Calculated properties

β-gallium(III) oxide [C2/m, monoclinic] by DFT (r2SCAN) -> volume 10 Å³ per atom [expt.: volume 10.44 Å³/atom (273 K, diffraction)]
KLuS2 [R-3m] by r2SCAN+rVV10 -> volume 24 Å³ per atom [expt.: volume 24.61 Å³/atom (301 K, diffraction)]
Al27 Mn10 Pb5 Ti5 [P4mm, tetragonal] by DFT (r2SCAN) -> volume 17 Å³ per atom
B1 Ir2 Rh1 Sn1 [P4/mbm, tetragonal] by DFT (r2SCAN) -> volume 14 Å³ per atom
Se1 Te2 Zr1 [P2_1/m, monoclinic] by rev-vdW-DF2 -> volume 28 Å³ per atom
Ba2SiSe4 [P21/m] by r2SCAN+rVV10 -> volume 30 Å³ per atom
Na4SnS4 [P-421c] by DFT (r2SCAN) -> volume 24 Å³ per atom
MgW2S7 [C2] by r2SCAN+rVV10 -> volume 28 Å³ per atom
Br2 Cs1 In1 [Cmcm, orthorhombic] by r2SCAN+rVV10 -> volume 39 Å³ per atom
Be2 Si2 Sm1 [I4/mmm, tetragonal] by DFT (r2SCAN) -> volume 15 Å³ per atom
B6 Ta2 V1 [R-3m, rhombohedral] by DFT (r2SCAN) -> volume 9 Å³ per atom
Ac1 Al6 Ba1 [Pmm2, orthorhombic] by DFT (r2SCAN) -> volume 25 Å³ per atom